When orthorhombic Mg2Zn3S4Se (Imm2, orthorhombic) is calculated with GGA-PBEsol, the bulk modulus is 67 GPa.

We ran r2SCAN+D3(BJ) on KNaYScSe4 (P2/m) (remark: without LO-TO splitting) and found that its highest zone-center phonon frequency is 255 cm⁻¹.

We ran WC on tetragonal NbPt6Ga (P4/mmm, tetragonal) and found that its density of states within about 0.2 eV of the Fermi level is 0.338 states/eV per atom.

We ran GGA-PBEsol on trigonal InGa2N2As (P3m1, trigonal) (+3.6% (10-10) biaxial strain, out-of-plane dimension fixed) and found that its density of states within about 0.2 eV of the Fermi level is 0.120 states/eV per atom, its energy relative to the unstrained cell is 30.45 meV/atom and its mean in-plane stress, positive in tension is 7.692 GPa.

We ran optB86b-vdW on GaNbO4 (F-43m) and found that its volume is 25 Å³ per atom. Experiment gives GaNbO4 (C2) a volume of 12.59 Å³/atom (diffraction).

We ran GGA-PBEsol on orthorhombic AgAlSTe (I212121, orthorhombic) and found that its hole mass (harmonic mean over directions) is 0.472 m_e.

We ran GFN1-xTB (tight binding) on triclinic SnGe7Si4 (P1, triclinic) (+1.6% (001) biaxial strain, out-of-plane dimension fixed) and found that its energy relative to the unstrained cell is 6.476 meV/atom and its mean in-plane stress, positive in tension is 2.590 GPa.

When triclinic BiSbNb2O8 (P-1, triclinic) is calculated with DD-RSH-CAM, the theoretical band gap is 4.3 eV.

We ran r²SCAN on Ba5Bi2O2 (P4/mmm) and found that its hole mass (harmonic mean over directions) is 0.214 m_e.

When tetragonal CaCu2GaSi (I4mm, tetragonal) is calculated with GGA-PBEsol (remark: without LO-TO splitting), the highest zone-center phonon frequency is 328 cm⁻¹.

When trigonal Sn2SSe2Te (P3m1, trigonal) is calculated with r2SCAN+D3(BJ), the lattice constant a is 3.854 Å, the lattice constant c is 12.47 Å, the density is 5.746 g/cm³ and the mean distance to the nearest neighbour is 2.720 Å.

We ran r²SCAN on tetragonal Ca3Ga2O6 (I4/mmm, tetragonal) (P = 6 GPa) and found that its lattice constant a is 3.722 Å, its lattice constant c is 18.66 Å, its density is 4.570 g/cm³, its mean distance to the nearest neighbour is 1.979 Å, its shortest distance from Ga to its first shell of neighbours is 1.842 Å and its longest distance from Ga to its first shell of neighbours is 1.900 Å.